Simulation summary

crystal; symmetry; system; measured; method; remark; volume per atom [A^3/atom]
ZnMoO4; Cmcm; -; ZnMoO4 (P-1): volume 14.27 Å³/atom (diffraction); r2SCAN meta-GGA; -; 13.1
Ta₄WCrZr₂C₈; No. 2; (001) plane strained biaxially by -3%; -; r2SCAN meta-GGA; -; 10.8
Al₅W; No. 155; (101̄0) plane strained biaxially by -1%; -; EAM (force field); -; 16.9
Sc5Ge3; P63/mcm; +2.4% uniaxial strain along [1-100]; -; r2SCAN+rVV10; -; 20.2
NaCl-type InAs; -; -; InAs (F-43m): volume 27.79 Å³/atom (diffraction); r2SCAN+rVV10; -; 22.7
SnNiRhLaSb; No. 129; (100) plane strained biaxially by -3%; -; BEEF-vdW; -; 20.6
Ru₅Fe₂Si; No. 55; -; -; r2SCAN meta-GGA; not the ground state; 13.0
GaAl3SbAs3; P3m1; +2.4% biaxial strain in the (0001) plane; -; r2SCAN meta-GGA; -; 25.4
Al₅Ru₃Ti; No. 44; -; -; PET-OMat-S (machine-learned potential); -; 17.0
TiAgAl3; P3m1; at 10 GPa; -; r2SCAN meta-GGA; -; 16.5
In₂CuAuSb₄; No. 156; -; -; DFT (PBEsol); -; 24.5
AgAl3; P63/mmc; -; -; DFT (PBEsol); -; 17.8
Mn₂TmGe₂; No. 139; (110) plane strained biaxially by +1.5%; -; DFT (PBEsol); -; 16.5
zincblende CdS; No. 216; -; volume 24.81 Å³/atom (diffraction); mBEEF; -; 25.8
Cu₇Co₃; No. 8; -; -; SevenNet-l3i5 (machine-learned potential); -; 11.5
ordered Ti₀.₅Zr₀.₅SSe; No. 164; -; -; rVV10; -; 22.6
InPtNiMg; No. 123; -; -; DFT (PBEsol); -; 15.3
Zn₂Ag₂Sr₃As₄; No. 164; -; -; DFT (PBEsol); -; 23.4
Al₅AgTi₄; No. 123; ε_[001] = +2.4%, uniaxial; -; r2SCAN meta-GGA; -; 16.2
SiC; No. 58; -; SiC (R3m): volume 10.33 Å³/atom (diffraction); GFN1-xTB (tight binding); -; 11.6
Ag₂BaAs₂; No. 139; at p = 4 GPa; Ag2BaAs2 (I4/mmm) at ambient pressure: volume 23.02 Å³/atom (295 K, diffraction); r2SCAN meta-GGA; -; 22.3
SnZrS₄; No. 115; ε_[001] = -3%, uniaxial; -; HSE06 hybrid DFT; -; 23.4
BAl₃PSb₃; No. 160; -; -; r2SCAN meta-GGA; -; 25.1
ordered YCo₂Si₀.₅Ge₀.₅; No. 38; FM ordering; -; r2SCAN meta-GGA; doubtful; 15.8